Computed values

KNaTl2Cl4 [P2/m]
functional: PBEsol
isotropic aggregate V_S: 1.463 km s⁻¹
θ_D from the mean sound velocity: 158.6 K

trigonal Co2Ga3 [#164]
functional: PBEsol
formation energy per atom: -0.30 eV atom⁻¹

Fe2As2O7 [C2/m], on the lattice of Fe2P2O7
functional: r²SCAN
min. optical phonon freq. at Γ (imag. as negative): -199.9 cm^-1

rhombohedral ordered Hg0.25Zn0.75S0.75Te0.25 [#160], +1.6% uniaxial strain parallel to [1-100]
functional: HSE06
computed band gap E_g: 0.00 eV

hexagonal Ti3Co [#194]
functional: HSE06
atomic volume: 14.7 Å3/atom

Heusler FeCo2Ge [#225]
functional: optB88-vdW
magnetization M: 1.33 μB per atom
experiment: saturation moment per atom 1.427 μB (polycrystal, 1.8 K, VSM)

TaNbGe [Fmmm]
functional: r²SCAN
atomic volume: 16.9 Å3/atom

tetragonal HgSc2Se4 [#111]
functional: PET-OMat-S (machine-learned potential)
remark: without LO-TO splitting
highest Γ-point phonon frequency: 268 cm^-1